First-principles data

r²SCAN+rVV10 predicts that Cs4Mg3Cl10 (I4/mmm) has a net magnetic moment μ of 0.00 Bohr magnetons per atom.

r²SCAN predicts that Ho3CuSi2 (Pnma) (remark: 4f levels left out) has a theoretical energy gap of 0.00 eV.

HSE06 predicts that Ra3In4O9 (R-3m) has a theoretical energy gap of 2.77 eV.

the study of doping limits (r²SCAN, against HSE06's band edges) gives Ag2MgSiSe2S2 (C2) an n-type dopability limit below the conduction-band minimum (CBM) of 0.91 eV, a p-type Fermi-level pinning energy above the valence-band maximum of 0.19 eV and a larger of the n-type and p-type doping limits of 0.91 eV.

r²SCAN predicts that ZrIrCu (Imma) has an enthalpy of formation of -0.56 eV per atom.

r²SCAN gives Ag2HgSiSe4 (P1) a net magnetic moment μ of 0.00 Bohr magnetons per atom.

G0W0 from r²SCAN, before the exciton gives double perovskite Ba2MgWO6 (Fm-3m) a theoretical G0W0 band gap without excitonic effects of 4.87 eV.

r²SCAN, against HSE06's band edges predicts that Tl on C's site in C (Fd-3m) has a donor depth below E_c of 4.12 eV, an acceptor ionisation energy (E_A − E_V) of 2.15 eV and an ionization energy of the deepest defect level, measured from the nearer band edge of 2.15 eV.

r²SCAN predicts that rock-salt NbC has an α_V/3 at room temperature (r2SCAN, full QHA) of 7.0 10⁻⁶/K and a percentage of the positive CTE contribution offset by negative-Grüneisen modes at room temperature (r2SCAN) of 0.00 %. Experimentally, it has a linear thermal expansion coefficient of 6.65 10⁻⁶/K (293 to 1373 K).

r²SCAN predicts that a dilute B impurity in Ti5VC4 (C2/m) has a solution energy of B on the C site of -1.05 eV, an enthalpy of solution of B substituting for C at the solubility limit of 0.94 eV and a misfit volume of substitutional boron on the carbon sublattice of 2.2 Å^3.

HSE06 gives SmAlGe2O7 (P2_1/c) an enthalpy of formation of -2.53 eV per atom.

r²SCAN+rVV10 predicts that Ac2SnTe (R-3m) (spin-restricted) has a density of 7.40 g/cm^3, an E_coh of 4.78 eV per atom and a DOS(E_F) of 0.119 per eV per atom.

r²SCAN, against HSE06's band edges predicts that Se_i in HfTiO4 (P-1) has a donor depth below E_c of 2.28 eV, an acceptor ionisation energy (E_A − E_V) of 3.42 eV and an ionization energy of the deepest defect level, measured from the nearer band edge of 2.30 eV.

r²SCAN+rVV10 predicts that CsSc3Te4 (P6_3/mmc) has a shear modulus μ of 24 GPa and a Young's modulus of elasticity of 62 GPa.

the study of adsorption in HSE06 (starting from r²SCAN+rVV10's structures) gives the (01-13) face of SbTe2 (P-3m1) a HSE06 adsorption energy of H of 0.20 eV.

r²SCAN gives Pb16Ti15RuO48 (I4mm) (remark: the magnetic order is undecided) a net magnetic moment μ of 0.03 Bohr magnetons per atom.

r²SCAN gives Sc2HfN3 (Immm) (remark: 100% if the elements aren't told apart) an area fraction of the dominant facet family in the Wulff shape of 67 %.

HSE06 gives K4TeO5 (P42/mnm) a theoretical energy gap of 3.66 eV.

r²SCAN gives the (111) surface of ZrW2 (Fd-3m) a surface energy γ of 3.26 J/m^2.

r²SCAN predicts that the (001) face of LiAlTiO4 (P4_322) has a surface energy γ of 1.19 J/m^2.

r²SCAN+rVV10 gives MnTiSe4 (P2/m) an enthalpy of formation of -0.96 eV per atom.

r²SCAN predicts that HfCoGa5 (P4/mmm) has a density of 8.88 g/cm^3, an energy relative to competing phases of -20 meV per atom, an E_coh of 3.96 eV per atom and a DOS(E_F) of 0.32 per eV per atom.

r²SCAN+rVV10 predicts that wurtzite BeO has a cell volume per atom of 6.8 Å^3/atom. When it is measured, the volume is 6.90 Å³/atom (diffraction).

DD-RSH-CAM with spin-orbit coupling gives zinc-blende GaAs (F-43m) a theoretical energy gap of 1.40 eV. Measurements on it find a band gap of 1.42 eV (cubic, direct).

r²SCAN predicts that the (211) face of La3Ga5O12 (Ia-3d) (remark: may be polar) has a surface energy γ of 1.46 J/m^2.

r²SCAN predicts that Ga2SiTe (P-4m2) has an enthalpy of formation of -0.18 eV per atom.

r²SCAN predicts that Sr6SnO8 (Fm-3m) has a B_0 of 92 GPa.

r²SCAN+rVV10 predicts that the (100) face of rock-salt SnTe has a surface energy γ of 0.35 J/m^2.

r²SCAN predicts that Hf3Zr2N4 (C2/m) has a net magnetic moment μ of 0.00 Bohr magnetons per atom.

RPBE gives the (010) face of MgTi4N5 (Immm) (remark: on (010), next to Mg, N and Ti) a RPBE activation energy for N2 dissociation from the gas phase of 4.18 eV and a RPBE energy of the N2 dissociation transition state relative to the gas-phase molecule and clean surface of 4.182 eV.

r²SCAN gives the (112) surface of Nb4NiSi (P4/mcc) (no spin) a surface energy γ of 2.53 J/m^2.

r²SCAN predicts that Cu2FeGeSe4 (I-42m) has a cell volume per atom of 21.6 Å^3/atom.